DFT results

La2MnO4 (I4/mmm, no. 139) by r2SCAN+rVV10 (remark: not the ground state) -> volume 14.7 Å³ per atom
Ga2PSb (C2/m) by optB86b-vdW -> volume 20.3 Å³ per atom
C16 Zr2Ni (I4/mcm) by r2SCAN -> volume 18.3 Å³ per atom [measured: volume = 18.47 Å³/atom (diffraction)]
sodium tetraselenophosphate (Pmn2_1, no. 31) by r2SCAN -> volume 30.0 Å³ per atom
Sc2AlN3 (I4/mmm, no. 139), -1% biaxial strain in the (001) plane by r2SCAN -> volume 10.4 Å³ per atom
CuAuAl2O4 (P-6m2, no. 187), 1 + 1 superlattice by GAM -> volume 11.2 Å³ per atom
cubic antiperovskite Sr3GeO (Pm-3m) by r2SCAN+rVV10 -> volume 25.3 Å³ per atom [measured: Sr3GeO (Pnma): volume = 25.73 Å³/atom (diffraction)]
Ca4N2HI (R-3m, no. 166) by PBE0+SOC -> volume 19.4 Å³ per atom